LaFeO3 (Pnma): calculated and measured properties

Formation energy. Experiment gives -1374 kJ/mol, or -2.848 eV/atom (formation enthalpy, 298 K) and -1351 kJ/mol, or -2.801 eV/atom (formation enthalpy, compiled experimental thermochemistry). Calculations give -2.514 eV/atom with PBEsol.

Net moment. Measurements give 0.0088 μB (saturation moment per atom, orthorhombic perovskite, single crystal, in a saturating field, weak ferromagnetic moment of canted antiferromagnet, bulk). Calculations give 0.2 μB/atom with MS-B86bl, 0.834 μB/atom with r²SCAN, 1 μB/atom with HSE06 and 0.578 μB/atom with PBEsol.

Density. In the lab it is 6.63 g/cm³ (orthorhombic), 6.705 g/cm³ (orthorhombic perovskite, Pbnm, powder, XRD Rietveld refinement) and 6.631 g/cm³ (perovskite, from unit-cell volume). Calculations give 7.207 g/cm³ with PBEsol.

Volume. Measurements give 12.14 Å³/atom (275 K, diffraction) and 12.10 Å³/atom (50 K, diffraction). Calculations give 11.18 Å³/atom with PBEsol and 12.58 Å³/atom with PET-OMat-S (machine-learned potential).